formula; space group; case; method; remark; result; lab value
Cr3Si-type Mo₃Si; -; -; r²SCAN; -; volume 14.6 Å³/atom; volume 14.64 Å³/atom (diffraction)
TiV₃O₆; No. 160; Mg_V center (site 1 of 3), 1/9 substitution; PBEsol; -; "density of states within about 0.4 eV of the Fermi level 0.372 states/eV per atom; largest spin moment on one atom 1.051 μB"; -
WCrB; No. 62; Cr_W[0] center, calculated in a cell of 24 atoms; HSE12; -; density of states within about 0.4 eV of the Fermi level 0.399 states/eV per atom; -
(001)-oriented AgFeO₂ surface; No. 15; 9.9 Å thick layer; PBEsol; -; surface energy 0.52 J/m2; -
(112̄0)-oriented Sc₂SnN surface; No. 166; 8.2 Å thick layer; r²SCAN; -; density of states within about 0.2 eV of the Fermi level 0.493 states/eV per atom; -
Y2CrMnO6; P21/c; (010) surface, 11.3 Å film; HSEsol; not the ground state; largest spin moment on one atom 3.427 μB; -
Ca₃CdO₂S₂; No. 25; -; PBEsol; -; computed band gap 1.43 eV; -
LiAgGa2S4; I-4; Zn substituting for Ag, 1 in 4; HSE06; -; "computed widest gap near the Fermi level 2.852 eV; computed gap between filled and empty levels 0.000 eV"; -
MgHg4O5; I4/m; -; r²SCAN; -; volume 13.8 Å³/atom; -
LaZn2GaGe; Imm2; (010) surface, 8.6 Å film; r²SCAN; -; work function 3.93 eV; -
(001)-oriented UPO₄Cl surface; No. 63; 3.5 Å thick layer; MS-PBEl; -; net moment 0.29 μB/atom; -
Cr4AgZnTe8; F-43m; -; r²SCAN; -; volume 26.8 Å³/atom; -
GeSi₃; No. 122; -; r²SCAN; -; computed band gap 0.75 eV; -
TiO₂-II; No. 60; Co_Ti center, 6.25% Co-doped; HSE06; doubtful; computed widest gap near the Fermi level 1.931 eV; TiO2 (Pbcn): optical gap 3.18 eV (nanostructure, roughly, taken as an indirect gap, at an unstated temperature, by EELS and diffuse reflectance, on a nanocrystalline powder)
Sc3Rh2Ag; P4/mmm; -; PBEsol; -; density of states within about 0.4 eV of the Fermi level 0.630 states/eV per atom; -
Cr2Ga; I4/mmm; -; TPSS; -; density of states within about 0.4 eV of the Fermi level 0.770 states/eV per atom; -
Ta₃V₃CrGa; No. 146; -; HSE06; -; computed band gap 0.00 eV; -
Sb₂Se₂Te; No. 160; Bi_Sb center (next to 6 Se), 1/14 substitution; LDA; doubtful: it includes the strain energy of another functional's geometry; substitution energy -0.27 eV; -
CaYIr₄; No. 216; Bᵢ[0] center, calculated in a cell of 24 atoms; OFR2; -; density of states within about 0.4 eV of the Fermi level 0.702 states/eV per atom; -
fluorite-type PtSn2; Fm-3m; Cr substituting for Pt, 1 in 8; r²SCAN; -; "lattice constant a 6.477 Å; mean distance from the doped site to its 8 nearest neighbours 2.790 Å; change in volume per atom -0.181 %"; -
MgB₄; No. 62; -; MACE-MPA-0 (machine-learned potential); -; volume 8.9 Å³/atom; volume 9.04 Å³/atom (diffraction)
(110)-oriented HfAuIn surface; No. 139; 4.8 Å thick layer; r2SCAN+SOC; -; density of states within about 0.2 eV of the Fermi level 0.796 states/eV per atom; -
PdTl2Cl6; Fm-3m; (110) surface, 13.7 Å film; HSE06; -; computed band gap 2.37 eV; -
Zr₄N; No. 221; S_N center, 1/8 substitution; r²SCAN; doubtful; substitution energy 0.45 eV; -